{"compound": "AlSi3C3N", "space_group": "Pm", "system": "on the lattice of GaSi3C3N", "method": "M08-HX", "calculated band gap [eV]": 5.98}
{"compound": "Fe3Se", "space_group": "Cmcm", "method": "r²SCAN+rVV10", "energy of formation [eV/atom]": 0.09}
{"compound": "Gd3Pd2Rh4In3", "space_group": "Imm2", "method": "hybrid DFT (HSE06)", "volume [Å³/atom]": 18.8}
{"compound": "C5Si4Sn", "space_group": "P3m1", "method": "DFT (PBEsol)", "mean electron mass [m_e]": 0.36}
{"compound": "arsenopyrite-type AsFeSe", "method": "DD-RSH-CAM", "calculated smallest direct gap [eV]": 0.924, "lab value": "band gap = 0.6 eV (Arrhenius slope of resistivity)"}
{"compound": "AlGaIn3P5", "space_group": "R3m", "method": "r²SCAN+rVV10", "hole mass (harmonic mean over directions) [m_e]": 0.231}
{"compound": "FeIn2", "space_group": "Fmmm", "method": "hybrid DFT (HSE06)", "remark": "not the ground state", "density of states within about 0.4 eV of the Fermi level [states/eV per atom]": 0.324, "largest spin moment on one atom [μB]": 2.969}
{"compound": "AsBiLa3Sb", "space_group": "C2/c", "method": "DFT (r2SCAN)", "density of states within about 0.4 eV of the Fermi level [states/eV per atom]": 0.122}
{"compound": "scandium nitride", "space_group": "P42/mnm", "method": "hybrid DFT (HSE06)", "volume [Å³/atom]": 14.8, "lab value": "ScN (Fm-3m): volume = 11.39 Å³/atom (diffraction)"}
{"compound": "GeS5SeSn2", "space_group": "P3m1", "method": "r²SCAN+rVV10", "lowest optical phonon at the zone centre (negative if imaginary) [cm⁻¹]": 20.90}
{"compound": "Ca2RhCuGa", "space_group": "Imm2", "system": "at 1 GPa", "method": "PET-OMat-S (machine-learned potential)", "lowest optical phonon at the zone centre (negative if imaginary) [cm⁻¹]": 103.5}
{"compound": "Ag3Bi2O6Tl", "space_group": "C2/m", "method": "DFT (r2SCAN)", "volume [Å³/atom]": 17.7}
{"compound": "Na2LiSb", "space_group": "P63/mmc", "method": "DFT (r2SCAN)", "volume [Å³/atom]": 25.7}
{"compound": "GeNbPd", "space_group": "P-62m", "method": "MACE-MPA-0 (machine-learned potential)", "remark": "without LO-TO splitting", "top optical phonon [cm-1]": 231}
{"compound": "BaMgCu2Si2", "space_group": "P-3m1", "method": "MACE-MPA-0 (machine-learned potential)", "shear modulus (Hill average) [GPa]": 37.86, "Young's modulus (Hill average) [GPa]": 94.41, "elastic constant C11 [GPa]": 127.9, "elastic constant C12 [GPa]": 37.63, "elastic constant C13 [GPa]": 32.18, "elastic constant C33 [GPa]": 103.5}
{"compound": "NZn2", "space_group": "Pnnm", "method": "DFT (LDA)", "remark": "without LO-TO splitting", "top optical phonon [cm-1]": 449}
{"compound": "AsCaNNi", "space_group": "P4/nmm", "method": "DFT (PBEsol)", "bulk modulus [GPa]": 112}
{"compound": "BrClLuScTe2", "space_group": "Pmm2", "system": "+1.5% biaxial strain in the (001) plane", "method": "r²SCAN+D3(BJ)", "remark": "without LO-TO splitting", "top optical phonon [cm-1]": 268}
{"compound": "AlPtW", "space_group": "P4/nmm", "method": "SCAN+rVV10", "density of states within about 0.2 eV of the Fermi level [states/eV per atom]": 0.399}
{"compound": "GaMn2Ti", "space_group": "Fm-3m", "system": "-1.2% biaxial strain in the (001) plane", "method": "DFT (LDA)", "remark": "doubtful", "net moment [μB/atom]": 0.74}
{"compound": "Ge3SiTa2", "space_group": "C2", "method": "DFT (r2SCAN)", "electron-phonon coupling constant λ": 0.434, "electrons' mean free path at 300 K [nm]": 6.337}
{"compound": "H2HfSe", "space_group": "R3m", "system": "-2.25% biaxial strain in the (0001) plane", "method": "DFT (PBEsol)", "volume [Å³/atom]": 11.2}
{"compound": "AlMg2NbO6", "space_group": "Fm-3m", "method": "DFT (r2SCAN)", "onset of strong absorption (10 per μm) [eV]": 4.122, "reflectance at 589 nm [%]": 13.99, "refractive index at 589 nm": 2.195, "extinction coefficient at 589 nm": 0.000, "refractive index at 193 nm": 1.595, "extinction coefficient at 193 nm": 0.973}
{"compound": "Cd2I6Mn", "space_group": "P-31m", "method": "DFT (LDA)", "remark": "doubtful: it includes the strain energy of another functional's geometry", "energy of formation [eV/atom]": -0.73}